Q: What does SevenNet-l3i5+D3(BJ) (machine-learned potential) give for perovskite potassium tantalate?
A: The atomic volume is 12.9 Å3/atom.
In experiments on it, the volume is 12.69 Å³/atom (298 K, diffraction).

Task: estimate the MACE-MPA-0 (machine-learned potential) result for tetragonal Np1 O4 Se4 Th3 (I4mm, no. 107).
Answer: atomic volume 18.9 Å3/atom

Q: What does GFN1-xTB (tight binding) give for Al3InNPAs2 (Pmm2)?
A: The atomic volume is 19.9 Å3/atom.

Task: estimate the PET-OMAD-S (machine-learned potential) result for tetragonal Ge2 Mg1 Ru2 (I4/mmm, no. 139).
Answer: atomic volume 16.8 Å3/atom

Q: What does MACE-MPA-0 (machine-learned potential) give for Bi3SbSe6 (P21/m)?
A: The atomic volume is 31.0 Å3/atom.

Task: estimate the r2SCAN meta-GGA result for tetragonal In3 Sn1 (I4/mmm, no. 139).
Answer: atomic volume 26.5 Å3/atom

Q: What does r2SCAN-L give for cubic Al4 S3 Te1 (Pm3̄m, no. 221)?
A: The atomic volume is 19.4 Å3/atom.

Q: What does GGA-PBEsol give for ilmenite-type zinc metastannate?
A: The atomic volume is 11.4 Å3/atom.